DFT results

Na$_{6}$(SO$_{4}$)$_{2}$ClF in Fm-3m, No. 225 by r²SCAN shifted to the HSE06 gap -> long-wavelength index of refraction 1.49, electronic dielectric constant 2.22, real refractive index (589 nm) 1.50, constringence 76, lowest photon energy with direct absorption coefficient α$_{dir}$ ≥ 1 μm⁻¹ 8.10 eV, theoretical onset–gap separation (E$_{onset}$ − E$_{gap}$) 1.38 eV [observed: refractive index = 1.455 (at 589 nm)]
C$_{13}$H$_{8}$ClNO$_{4}$ in Cc, No. 9 by r²SCAN+rVV10 shifted to the HSE06 gap -> long-wavelength index of refraction 1.79, electronic dielectric constant 3.19, real refractive index (589 nm) 1.84, birefringence Δn at long wavelengths 0.295, refractive-index anisotropy at 589 nm 0.338, constringence 18
CsAgIn$_{2}$Br$_{8}$ in P-3, No. 147 by r²SCAN+rVV10 shifted to the HSE06 gap -> long-wavelength index of refraction 1.90, electronic dielectric constant 3.61, real refractive index (589 nm) 1.96, birefringence Δn at long wavelengths 0.023, refractive-index anisotropy at 589 nm 0.028, constringence 20
Mn$_{2}$(HPO$_{3}$)F$_{2}$ in Pnma, No. 62 by r²SCAN+U shifted to the HSE06 gap -> long-wavelength index of refraction 1.62, electronic dielectric constant 2.62, real refractive index (589 nm) 1.63, birefringence Δn at long wavelengths 0.020, refractive-index anisotropy at 589 nm 0.021, constringence 62
Sr2NpZrS6 in P21/c by r²SCAN+rVV10 shifted to the HSE06 gap -> long-wavelength index of refraction 2.50, electronic dielectric constant 6.27, real refractive index (589 nm) 2.71, birefringence Δn at long wavelengths 0.043, refractive-index anisotropy at 589 nm 0.067, lowest photon energy with direct absorption coefficient α$_{dir}$ ≥ 1 μm⁻¹ 2.63 eV
MnIn$_{2}$SnO$_{6}$ in R3, No. 146 by r²SCAN+U shifted to the HSE06 gap -> long-wavelength index of refraction 2.01, electronic dielectric constant 4.03, real refractive index (589 nm) 2.07, birefringence Δn at long wavelengths 0.044, refractive-index anisotropy at 589 nm 0.045, lowest photon energy with direct absorption coefficient α$_{dir}$ ≥ 1 μm⁻¹ 2.93 eV
NaFeP$_{2}$O$_{8}$ in P-1, No. 2 by r²SCAN+U shifted to the HSE06 gap -> long-wavelength index of refraction 1.70, electronic dielectric constant 2.91, real refractive index (589 nm) 1.74, birefringence Δn at long wavelengths 0.124, refractive-index anisotropy at 589 nm 0.136, constringence 26
HfZr$_{2}$Se$_{6}$ in P-31m, No. 162 by r²SCAN+rVV10 shifted to the HSE06 gap -> long-wavelength index of refraction 3.18, electronic dielectric constant 10.1, real refractive index (589 nm) 4.57, birefringence Δn at long wavelengths 0.512, refractive-index anisotropy at 589 nm 0.968, lowest photon energy with direct absorption coefficient α$_{dir}$ ≥ 1 μm⁻¹ 1.92 eV
caesium dimolybdate (Cs$_{2}$Mo$_{2}$O$_{7}$) in C2/m, No. 12 by r²SCAN+rVV10 shifted to the HSE06 gap -> long-wavelength index of refraction 1.78, electronic dielectric constant 3.18, real refractive index (589 nm) 1.82, birefringence Δn at long wavelengths 0.115, refractive-index anisotropy at 589 nm 0.124, constringence 31
ZnIrF$_{6}$ in R-3, No. 148 by r²SCAN shifted to the HSE06 gap -> long-wavelength index of refraction 1.71, electronic dielectric constant 2.92, real refractive index (589 nm) 1.92, birefringence Δn at long wavelengths 0.044, refractive-index anisotropy at 589 nm 0.307, lowest photon energy with direct absorption coefficient α$_{dir}$ ≥ 1 μm⁻¹ 2.12 eV
CuCoSiS4 in Imma by r²SCAN shifted to the HSE06 gap -> long-wavelength index of refraction 3.27, electronic dielectric constant 10.7, real refractive index (589 nm) 4.12, birefringence Δn at long wavelengths 0.111, refractive-index anisotropy at 589 nm 0.234, lowest photon energy with direct absorption coefficient α$_{dir}$ ≥ 1 μm⁻¹ 1.69 eV
SrBeZr$_{2}$N$_{4}$ in Cmcm, No. 63 by r²SCAN shifted to the HSE06 gap -> long-wavelength index of refraction 2.70, electronic dielectric constant 7.30, real refractive index (589 nm) 3.01, birefringence Δn at long wavelengths 0.116, refractive-index anisotropy at 589 nm 0.334, lowest photon energy with direct absorption coefficient α$_{dir}$ ≥ 1 μm⁻¹ 2.23 eV
C$_{12}$H$_{12}$O$_{6}$P$_{2}$ in P2$_{1}$/c, No. 14 by r²SCAN+rVV10 shifted to the HSE06 gap -> long-wavelength index of refraction 1.84, electronic dielectric constant 3.38, real refractive index (589 nm) 1.91, birefringence Δn at long wavelengths 0.428, refractive-index anisotropy at 589 nm 0.533, constringence 15
CuAl$_{5}$Se$_{8}$ in C2, No. 5 by r²SCAN shifted to the HSE06 gap -> long-wavelength index of refraction 2.39, electronic dielectric constant 5.72, real refractive index (589 nm) 2.53, birefringence Δn at long wavelengths 0.009, refractive-index anisotropy at 589 nm 0.017, lowest photon energy with direct absorption coefficient α$_{dir}$ ≥ 1 μm⁻¹ 2.66 eV
C$_{8}$H$_{22}$MnSi$_{2}$ in P-1, No. 2 by r²SCAN+rVV10 shifted to the HSE06 gap -> long-wavelength index of refraction 1.66, electronic dielectric constant 2.77, real refractive index (589 nm) 1.69, birefringence Δn at long wavelengths 0.033, refractive-index anisotropy at 589 nm 0.040, constringence 39
K4(O2)F6 in P-1 by r²SCAN shifted to the HSE06 gap -> long-wavelength index of refraction 1.85, electronic dielectric constant 3.44, real refractive index (589 nm) 2.15, birefringence Δn at long wavelengths 0.649, refractive-index anisotropy at 589 nm 1.426, lowest photon energy with direct absorption coefficient α$_{dir}$ ≥ 1 μm⁻¹ 1.47 eV
C$_{6}$H$_{8}$Cu$_{2}$Mo$_{3}$N$_{6}$O$_{10}$ in P-1, No. 2 by r²SCAN+rVV10 shifted to the HSE06 gap -> long-wavelength index of refraction 2.03, electronic dielectric constant 4.13, real refractive index (589 nm) 2.15, birefringence Δn at long wavelengths 0.211, refractive-index anisotropy at 589 nm 0.281, lowest photon energy with direct absorption coefficient α$_{dir}$ ≥ 1 μm⁻¹ 2.71 eV
CsNaPuF$_{6}$ in P-31c, No. 163 by r²SCAN shifted to the HSE06 gap -> long-wavelength index of refraction 1.41, electronic dielectric constant 1.98, real refractive index (589 nm) 1.42, birefringence Δn at long wavelengths 0.024, refractive-index anisotropy at 589 nm 0.026, constringence 74
Na4Y3USe8 in R-3m, No. 166 by r²SCAN+rVV10 shifted to the HSE06 gap -> long-wavelength index of refraction 2.46, electronic dielectric constant 6.07, real refractive index (589 nm) 2.24, birefringence Δn at long wavelengths 0.272, refractive-index anisotropy at 589 nm 0.104, lowest photon energy with direct absorption coefficient α$_{dir}$ ≥ 1 μm⁻¹ 1.11 eV
CaAu$_{2}$F$_{12}$ in P-4m2, No. 115 by r²SCAN+rVV10 shifted to the HSE06 gap -> long-wavelength index of refraction 1.72, electronic dielectric constant 2.94, real refractive index (589 nm) 1.76, birefringence Δn at long wavelengths 0.005, refractive-index anisotropy at 589 nm 0.001, constringence 21
Ba2PdPtO6 in P-3m1, No. 164 by r²SCAN shifted to the HSE06 gap -> long-wavelength index of refraction 2.29, electronic dielectric constant 5.25, real refractive index (589 nm) 2.41, birefringence Δn at long wavelengths 0.278, refractive-index anisotropy at 589 nm 0.312, constringence 13
silver bismuth disulfide (AgBiS$_{2}$) in R-3m, No. 166 by r²SCAN shifted to the HSE06 gap with spin–orbit coupling -> long-wavelength index of refraction 4.09, electronic dielectric constant 16.7, real refractive index (589 nm) 5.10, birefringence Δn at long wavelengths 0.264, refractive-index anisotropy at 589 nm 0.327, lowest photon energy with direct absorption coefficient α$_{dir}$ ≥ 1 μm⁻¹ 1.38 eV
CaGa$_{2}$Br$_{8}$ in C2/m, No. 12 by r²SCAN+rVV10 shifted to the HSE06 gap -> long-wavelength index of refraction 1.81, electronic dielectric constant 3.29, real refractive index (589 nm) 1.85, birefringence Δn at long wavelengths 0.051, refractive-index anisotropy at 589 nm 0.055, constringence 29
MgZnTe2 in P3m1 by r²SCAN shifted to the HSE06 gap with spin–orbit coupling -> long-wavelength index of refraction 2.49, electronic dielectric constant 6.18, real refractive index (589 nm) 2.74, birefringence Δn at long wavelengths 0.010, refractive-index anisotropy at 589 nm 0.057, lowest photon energy with direct absorption coefficient α$_{dir}$ ≥ 1 μm⁻¹ 2.13 eV